crystal; symmetry; system; method; remark; result; observed
Ga2AlP3; P3m1; -; DFT (PBEsol); -; volume 20 Å³ per atom; -
Ag-Cu-In compound AgCu₂In; P4/mmm; -; WC; doubtful; mean Fermi velocity 11.44 10⁵ m/s; -
BaSe; Fm-3m; on the lattice of BaTe; GW (G0W0 from PBE); -; calculated smallest direct gap 3.298 eV; unstrained BaSe (phase not stated): smallest direct gap 3.66 eV (2 K, at X)
Sn2SbS2I3; Cmc21; -; HSE06@PBE; -; calculated band gap 1.3 eV; Sn2SbS2I3 (Cmcm): band gap 1.5 eV (photoconductivity)